First-principles data

ordered PdTe₀.₅Se₁.₅ [P2₁, No. 4]
functional: rev-vdW-DF2
calculated band gap: 0.00 eV

ordered HfS₁.₅Se₀.₅ [P3m1, No. 156], neutral S antisite on the Se site (S(Se)), vs. pure elements, 24 atoms/cell
functional: r2SCAN+rVV10
remark: doubtful: it includes the strain energy of another functional's geometry
defect formation energy: -0.49 eV

Ga₃PAs₂ [Imm2, No. 44], (100) slab, 7.9 Å thick
functional: HSE03
calculated band gap: 1.56 eV

Co₃Fe [Pm3̄m, No. 221]
functional: GGA-PBEsol
calculated band gap: 0.00 eV

zinc-blende GaSb [F4̄3m, No. 216]
functional: GGA-PBE
calculated gap between filled and empty levels: 0.114 eV

Ti₉WGe₆ [Amm2, No. 38], neutral Ti vacancy (V(Ti)) (site 1 of 4), calculated in a cell of 32 atoms
functional: GGA-PBE
mean outward shift of the defect site's first shell of neighbours: -0.064 Å
largest shift of a host atom: 0.177 Å

fluorite-type SrCl2 [Fm-3m]
functional: r²SCAN
volume: 28.5 Å³/atom
observed: volume = 28.30 Å³/atom (diffraction)

Th₂Al, thin film exposing the (101) face, ~9 Å thick, outermost Al replaced by Au
functional: r²SCAN
work function: 3.19 eV

HgZnSSe [R3m], (11-20) surface, 6.2 Å film
functional: DFT-LDA
ionization energy: 5.70 eV

KMo₃Te₃ [P6₃/m, No. 176], (0001) slab, 6.8 Å thick
functional: GGA-PBE
remark: doubtful: it includes the strain energy of another functional's geometry
surface energy: 0.74 J/m2

B1 AlN
functional: GGA-PBEsol
lattice constant a: 4.044 Å
density: 4.118 g/cm³
mean distance to the nearest neighbour: 2.022 Å
shortest distance between two atoms: 2.022 Å
observed: a = 4.045 Å (powder); AlN (wurtzite, P63mc): density = 3230 kg/m³ (300 K)

CaBe2CS [P3m1], (11-20) surface, 6.9 Å film
functional: WC
remark: doubtful: it includes the strain energy of another functional's geometry
surface energy: 0.93 J/m2

ScTaC2 [R-3m], (11-20) surface, 6.3 Å film
functional: DFT-LDA
remark: doubtful: it includes the strain energy of another functional's geometry
surface energy: 3.44 J/m2

HfTaSe₄ [P2/m, No. 10], two-dimensional crystal, layer count 2
functional: DFT-LDA
remark: doubtful
density of states within about 0.2 eV of the Fermi level: 0.360 states/eV per atom

ordered CdTe₀.₇₅S₀.₂₅ [P4̄3m, No. 215]
functional: GGA-PBE
elastic Debye temperature: 165.1 K

Nb₃B₂ [P4/mbm, No. 127], W-for-Nb substitution (W(Nb)) (6-fold site), on 1 of 18 sublattice sites
functional: GGA-PBEsol
remark: doubtful: it includes the strain energy of another functional's geometry
substitution energy: 0.45 eV